According to DD-r²SCANH, cubic zinc telluride (ZnTe) (F4̄3m) (under an applied pressure of 4 GPa) has a calculated band gap of 2.88 eV. Experimentally, ZnTe (F-43m) at ambient pressure has a band gap of 2.39 eV (2 K).

At the DD-PBE0 level, Al2HF5 (C2) shows a calculated band gap of 11.44 eV.